DFT results

## PbHgAg₂S₂Se₂ (space group #42)
r2SCAN+rVV10 results
average volume per atom: 27 Å³ per atom

## Ti₂HfS₄Se₂ (space group #164)
HSE06+D3(BJ) results
average volume per atom: 20 Å³ per atom

## Cd₃Mg₂SeS₄ (space group #8)
r²SCAN results
average volume per atom: 25 Å³ per atom

## GaAgSeTe (space group #24)
r²SCAN results
average volume per atom: 28 Å³ per atom

## Zn₆Au₂CuNb₃ (space group #65), [010] axis strained uniaxially by -2.4%
GGA-PBEsol results
average volume per atom: 15 Å³ per atom

## Al4BAs3P2 (space group R3m)
PET-OMat-S (machine-learned potential) results
average volume per atom: 21 Å³ per atom

## PtTiSe₄ (space group #164)
r2SCAN+D3(BJ) results
average volume per atom: 22 Å³ per atom

## Zn2SiO4 (space group I-42d)
GGA-PBEsol results
average volume per atom: 11 Å³ per atom
observed: Zn2SiO4 (R-3): volume = 12.52 Å³/atom (diffraction)

## Ta3W3N4 (space group P4mm)
GGA-PBEsol results
average volume per atom: 11 Å³ per atom

## HgAgLiSiSe₃Te (space group #1)
r2SCAN+SOC results
average volume per atom: 26 Å³ per atom

## Cd₇S₃SeTe₃ (space group #160)
r²SCAN results
average volume per atom: 30 Å³ per atom

## Zn₂La₂PSbO₂ (space group #99), [100] axis strained uniaxially by -1.5%
LDA results
average volume per atom: 19 Å³ per atom

## CuTiZr₂ (space group #123), +2% (100) biaxial strain
SevenNet-0 (machine-learned potential) results
average volume per atom: 19 Å³ per atom

## YLiS₂ (space group #156)
GGA-PBEsol results
average volume per atom: 22 Å³ per atom

## CdAg₂SiSe₄ (space group #121), [001] axis strained uniaxially by -0.5%
r²SCAN results
average volume per atom: 26 Å³ per atom

## SrMgCuGa (space group R3m)
r²SCAN results
average volume per atom: 24 Å³ per atom

## GaLu₃N (space group #221)
vdW-DF2 results
average volume per atom: 21 Å³ per atom

## LaGa6Zn (space group P4/mmm)
r²SCAN results
average volume per atom: 19 Å³ per atom

## CuSiNS (space group #186)
GGA-PBEsol results
average volume per atom: 19 Å³ per atom

## B20 NiSi (space group #198), [001] axis strained uniaxially by -2.4%
PET-MAD-S 1.6 (machine-learned potential) results
average volume per atom: 11 Å³ per atom
observed: unstrained NiSi (Pnma): volume = 12.09 Å³/atom (diffraction)

## Ge₄Sn (space group #12)
GFN1-xTB (tight binding) results
average volume per atom: 26 Å³ per atom

## NiScC₂ (space group #38)
GGA-PBEsol results
average volume per atom: 10 Å³ per atom

## RhSn (space group P63/mmc)
LDA results
average volume per atom: 18 Å³ per atom
observed: RhSn (P213): volume = 16.90 Å³/atom (diffraction)

## LiSrCuF6 (space group P312)
r2SCAN+D4 results
average volume per atom: 13 Å³ per atom